Simulation summary

HSE06 gives Hf$_{2}$TaPtS$_{8}$ (P3m1, trigonal) a computed VBM–CBM gap of 0.0 eV.
B3PW91 predicts that Sn$_{4}$Se$_{3}$SC$_{4}$N$_{4}$F$_{4}$ (Pm, monoclinic) (-0.75% biaxial strain in the (001) plane) has a computed VBM–CBM gap of 3.7 eV.
TPSSh predicts that Sr$_{4}$BaS$_{5}$ (I4/m, tetragonal) has a computed VBM–CBM gap of 3.1 eV.
PBE0 gives Yb$_{4}$Bi$_{2}$O (I4/mmm, tetragonal) (remark: 4f levels left out) a computed VBM–CBM gap of 1.7 eV.
HSE06 gives V$_{3}$CrC$_{4}$ (P4/mmm, tetragonal) a computed VBM–CBM gap of 0.0 eV.
HSE06 gives Y$_{8}$C$_{2}$BiAs$_{3}$ (Amm2, orthorhombic) a computed VBM–CBM gap of 0.0 eV.
PBE0 predicts that Sn$_{4}$S$_{3}$Se (Amm2, orthorhombic) (at 3 GPa) has a computed VBM–CBM gap of 0.9 eV. Measurements on SnS0.75Se0.25 (alloy, orthorhombic, Pnma) find a smallest direct gap of 1.2 eV (film, UV-Vis transmission).
LAK predicts that LaCuS3 (R-3c) has a computed VBM–CBM gap of 0.0 eV.
PBEsol0 gives In$_{2}$GaBN$_{4}$ (I$\bar{4}$2m, tetragonal) a computed VBM–CBM gap of 2.5 eV.
HSE06 gives ZrNbSe$_{2}$Te$_{2}$ (P$\bar{3}$m1, trigonal) a computed VBM–CBM gap of 0.0 eV.
PBEsol gives Au$_{2}$In$_{2}$Sb (P$\bar{3}$m1, trigonal) (-1% biaxial strain in the (0001) plane) a computed VBM–CBM gap of 0.0 eV.
HSE06 gives Zr$_{4}$C$_{2}$NO (Cmmm, orthorhombic) a computed VBM–CBM gap of 0.0 eV.